Computed values

formula; symmetry; system; functional; remark; result; experiment
Cr₅NiTe₈; P2/m; (001) in-plane biaxial strain of -0.5%; MACE-MPA-0 (machine-learned potential); -; average volume per atom 23.8 A^3/atom; -
Ta4Cu; I4/m; -; DFT-PBEsol; -; "stiffness matrix element C33 251.0 GPa; stiffness matrix element C44 69.48 GPa; ν_VRH 0.391; longitudinal sound speed in the polycrystalline material 4.064 km/s; polycrystalline transverse sound velocity 1.717 km/s; elastic Debye temperature θD 226.3 K"; -
LiNGeO; R3̄; -; DFT-PBEsol; -; enthalpy of formation -0.49 eV per atom; -
CdTe; R3̄m; -; HSE06+D3(BJ); -; calculated energy gap 1.30 eV; CdTe (F-43m): band gap = 1.45 eV (298 K)
Sc₃SbIn₂F₁₄; Imm2; P = 10 GPa; DFT-r2SCAN; doubtful; hole effective mass (harmonic mean over directions) 3.576 m0; -
InGaSSe; Pmn2₁; -; DFT-r2SCAN; -; average volume per atom 24.4 A^3/atom; -
La₂OSeF₂; R3̄m; P = 12 GPa; DFT-r2SCAN; -; "lattice parameter a 4.030 angstrom; length of lattice vector c 42.82 angstrom; crystallographic density Dx 6.796 g/cm³; mean nearest-neighbor separation 2.460 angstrom; distance from fluorine to the closest atom in its first coordination shell 2.338 angstrom; longest F bond length in the first coordination shell 2.662 angstrom"; La2OSeF2 (R-3m) at ambient pressure: a = 4.181, c = 44.782 Å (single crystal, single-crystal X-ray diffraction)
Ti3MoAl2; P-3m1; -; revTPSS; doubtful: it includes the strain energy of another functional's geometry; enthalpy of formation -0.39 eV per atom; -
ScICl; P1; +1.5% biaxial strain in the (001) plane, other dimensions held; SG4; doubtful: the average over energy may be far from the value at the Fermi level itself, and can even change the other way; density of states within about 0.4 eV of the Fermi energy 0.690 states/eV per atom; -
CaFe2Si2; I4/mmm; -1% uniaxial strain along [001]; DFT-r2SCAN; -; "density of states within about 0.2 eV of the Fermi energy 0.440 states/eV per atom; spin polarization near the Fermi level 39.15 %; maximum spin magnetic moment on a single atom 2.271 μ_B"; -
Sr₉Te₂SeC₉; P6̄2m; -; DFT-r2SCAN; -; "crystallographic density Dx 4.082 g/cm³; mean nearest-neighbor separation 2.247 angstrom; lattice parameter a 7.637 angstrom; length of lattice vector c 9.914 angstrom; mean distance between the Sr site and its first-shell neighbors 3.012 angstrom"; -
ilmenite-type ZnSnO₃; R3̄; uniaxial ε_[0001] = -3%, ε⊥ = 0; PBEsol+D3; -; calculated lowest direct bandgap 1.717 eV; unstrained ZnSnO3 (R-3): band gap = 3.7 eV (powder, optical absorption)
C₄₆H₂₆Br₆N₈O₁₂; P1̄; P = 3 GPa; rVV10; doubtful; me* 4.11 m0; -
Sc₂MnFeIr₂Al₂; P4̄m2; -; DFT-HSE06; -; "density of states within about 0.2 eV of the Fermi energy 0.222 states/eV per atom; spin polarization near the Fermi level 8.06 %; maximum spin magnetic moment on a single atom 4.001 μ_B"; -
C₁₀H₁₀Br₆IN₂P; C2/m; -; rVV10; -; enthalpy of formation -0.20 eV per atom; -
Ag₇Cu; Fm3̄m; -; WC; -; density of states within about 0.2 eV of the Fermi energy 0.286 states/eV per atom; -
Nb4Pd3PtSi8; I-42m; -; PET-OMat-S (machine-learned potential); -; incompressibility 156 GPa; -
Cd₃Zn₂STe₄; R3m; -; DFT-HSE06; -; "calculated lowest direct bandgap 0.988 eV; hole effective mass (harmonic mean over directions) 0.274 m0"; -
RuNi₆Cu; P4/mmm; -; DFT-PBEsol; -; lowest optical-branch frequency at the BZ center (negative for an imaginary mode) 149.6 cm^-1; -
LiAgAlInS₄; I4̄; -; DFT-HSE06; -; "crystallographic density Dx 3.614 g/cm³; mean nearest-neighbor separation 2.349 angstrom; lattice parameter a 5.731 angstrom; length of lattice vector c 10.77 angstrom; mean bond length between the In site and its 4 nearest neighbours 2.472 angstrom"; -
CO₂; P4₂/mnm; P = 1 GPa; DFT (LDA); without LO-TO splitting; highest optical phonon frequency at Γ 2390 cm^-1; CO2 (alpha-CO2 (cubic), Pa-3): highest zone-centre phonon = 2344 cm⁻¹ (film, 65 K, infrared transmission spectroscopy)
BiS₂; C2/m; -; rev-vdW-DF2; -; me* 0.37 m0; -
C₄H₉NO₂Se; P1̄; -; GW (G0W0@PBEsol); -; calculated lowest direct bandgap 6.754 eV; -
Co2AlSi; Fm-3m; spins alternating (001) planes; OFR2; -; average volume per atom 10.7 A^3/atom; -
Al₂Si₄S₁₁; P1̄; -; r²SCANh; -; calculated energy gap 2.87 eV; -
Na₂MgI₄; Cmmm; -; optB88-vdW; -; hole effective mass (harmonic mean over directions) 0.784 m0; -
Cu2Pd5; C2/m; -; MACE-MPA-0 (machine-learned potential); -; "G_VRH 48.93 GPa; VRH-averaged elastic modulus E 132.0 GPa; ν_VRH 0.349; longitudinal sound speed in the polycrystalline material 4.438 km/s; polycrystalline transverse sound velocity 2.137 km/s; elastic Debye temperature θD 292.7 K"; -
Ca2NiO4; I4/mmm; spins alternating (110) planes; DFT-PBEsol; -; average volume per atom 11.2 A^3/atom; -
BaCa₅O₆; C2/m; biaxially strained by +3% in the (001) plane, cell otherwise fixed; rigid-ion Morse (force field); -; "E_strained − E_unstrained 17.18 meV atom⁻¹; average in-plane stress (tensile positive) 5.816 GPa"; -
Ca₂BiTaO₆; Fm3̄m; -; TPSS; -; enthalpy of formation -2.31 eV per atom; -
YInTi₂O₇; Imma; -; GW (G0W0@HSE06); -; calculated energy gap 3.11 eV; -
TaNbPt₃; P4mm; -; PET-OMat-S (machine-learned potential); -; lowest optical-branch frequency at the BZ center (negative for an imaginary mode) 50.24 cm^-1; -